Task: estimate the r2SCAN+rVV10 result for Cs3C8 (R-3m).
Answer: volume 29.8 A^3/atom

Task: estimate the r2SCAN meta-GGA result for Ca2TeS (R-3m).
Answer: volume 27.5 A^3/atom

Task: estimate the vdW-DF-cx result for LaHO (Pnma).
Answer: volume 14.4 A^3/atom

Task: estimate the r2SCAN meta-GGA result for Ir2MnGe (Fm-3m).
Answer: volume 14.0 A^3/atom

Task: estimate the HSE06+D3 result for orthorhombic zinc germanium nitride (Pna21).
Answer: volume 11.1 A^3/atom
When ZnGeN2 (Pna21) is measured, the volume is 11.40 Å³/atom (diffraction).

Task: estimate the r2SCAN meta-GGA result for ZrGeSi2 (Cmcm).
Answer: volume 18.2 A^3/atom

Task: estimate the HSE06+D3 result for BaCdI4 (P4/nbm).
Answer: volume 40.3 A^3/atom

Task: estimate the DFT (PBE) result for YRu (Pm-3m).
Answer: volume 19.8 A^3/atom

Q: What does r2SCAN+rVV10 give for CsMgPt5Bi2 (P4/mmm)?
A: The volume is 22.9 A^3/atom.

Task: estimate the r2SCAN meta-GGA result for Ni3Ti-type ZrPd3.
Answer: volume 16.0 A^3/atom
Measurements on ZrPd3 (P63/mmc) find a volume of 15.74 Å³/atom (diffraction).

Task: estimate the r2SCAN meta-GGA result for scheelite-type CaZnF4.
Answer: volume 12.7 A^3/atom
In experiments on it, the volume is 13.00 Å³/atom (diffraction).

Q: What does r2SCAN meta-GGA give for Tl2AlF5 (P4/mmm)?
A: The volume is 18.2 A^3/atom.
As measured, Tl2AlF5 (Cmcm) has a volume of 19.32 Å³/atom (diffraction).

Q: What does r2SCAN meta-GGA give for DyIrGe2 (Immm)?
A: The volume is 18.9 A^3/atom.

Q: What does r2SCAN meta-GGA give for Na7O2Cl3 (Immm)?
A: The volume is 18.6 A^3/atom.

Task: estimate the r2SCAN+rVV10 result for CsCu3S2 (P-3m1).
Answer: volume 26.2 A^3/atom

Q: What does r2SCAN meta-GGA give for NdNiSb (P4/nmm)?
A: The volume is 22.5 A^3/atom.

Q: What does r2SCAN meta-GGA give for CeTaC2 (R-3m)?
A: The volume is 13.6 A^3/atom.

Q: What does r2SCAN+D4 give for TiTeSe (P3m1)?
A: The volume is 25.6 A^3/atom.

Q: What does r2SCAN+rVV10 give for YAsO3 (P21/c)?
A: The volume is 14.4 A^3/atom.

Task: estimate the r2SCAN+rVV10 result for Hf5Pt4Bi (Pmmn).
Answer: volume 20.2 A^3/atom

Q: What does HSE06 hybrid DFT give for LiTm2AsS2 (P-3m1)?
A: The volume is 21.0 A^3/atom.

Task: estimate the r2SCAN+D4 result for titanium nitride fluoride (Pmmn).
Answer: volume 11.5 A^3/atom

Q: What does r2SCAN meta-GGA give for K4NaAlS4 (I222)?
A: The volume is 28.0 A^3/atom.

Task: estimate the r2SCAN+rVV10 result for CdAs2H6I2 (C2/m).
Answer: volume 20.2 A^3/atom

Task: estimate the r2SCAN meta-GGA result for LaNiIn2 (Cmcm).
Answer: volume 22.7 A^3/atom

Q: What does r2SCAN meta-GGA give for EuRhIn2 (Cmcm)?
A: The volume is 22.9 A^3/atom.

Task: estimate the r2SCAN+rVV10 result for HgCrO2F4 (C2).
Answer: volume 12.9 A^3/atom

Q: What does r2SCAN+rVV10 give for AcAlF6 (R-3)?
A: The volume is 11.9 A^3/atom.

Q: What does r2SCAN meta-GGA give for Ca4P6N12Te (I-43m)?
A: The volume is 14.7 A^3/atom.

Q: What does r2SCAN+rVV10 give for potassium trichlorostannate (P212121)?
A: The volume is 28.4 A^3/atom.

Task: estimate the DFT (PBE) result for B2 HfPt (Pm-3m).
Answer: volume 18.5 A^3/atom
Measurements on HfPt (Pm-3m) find a volume of 16.85 Å³/atom (diffraction).

Q: What does r2SCAN+rVV10 give for spinel magnesium scandium selenide?
A: The volume is 24.7 A^3/atom.